LaPt2Si (R-3m)
functional: BLYP
theoretical band gap: 0.00 eV

CsMnI3 (P63/mmc)
functional: GGA-PBE
enthalpy of formation: -1.04 eV atom⁻¹

ordered Mg0.5Zn0.5Br2, two-dimensional structure, cell parameters taken from MgCdBr4
functional: r²SCAN
ionization energy: 7.69 eV

SrAuAs (P63/mmc), +3% isotropic strain within the (10-10) plane
functional: GGA-PBE
remark: doubtful: the k-mesh, or the interpolation on it, may be too coarse; without LO-TO splitting
maximum zone-center phonon frequency (no LO-TO splitting): 142 cm^-1

MoGaAs (I4mm), -0.8% isotropic strain within the (110) plane
functional: GGA-PBEsol
volume: 14.7 Å3/atom

Sr2Hg2CTe (P-6)
functional: GGA-PBE
theoretical band gap: 0.00 eV

cubic Li2S
functional: r²SCAN
volume: 15.4 Å3/atom
lab value: volume = 15.62 Å³/atom (diffraction)

Ga4TeSe3 (P2/m)
functional: r2SCAN+D3(BJ)
volume: 26.0 Å3/atom

GeBi3SbTe7 (P3m1), -1.5% isotropic strain within the (0001) plane
functional: HSE06@PBE
theoretical minimum vertical band gap: 0.621 eV

Ba2ScTaO6 (P4/mmm)
functional: DFT-LDA
lowest ω_opt(Γ) (< 0 if imaginary): 42.14 cm^-1

LiPdGa2 (Fm-3m), +2.4% isotropic strain within the (001) plane
functional: AM05
volume: 14.3 Å3/atom
lab value: unstrained LiPdGa2 (Fm-3m): volume = 13.87 Å³/atom (diffraction)

SnPTe3 (P21/c)
functional: GGA-PBE
electron effective mass: 0.35 m₀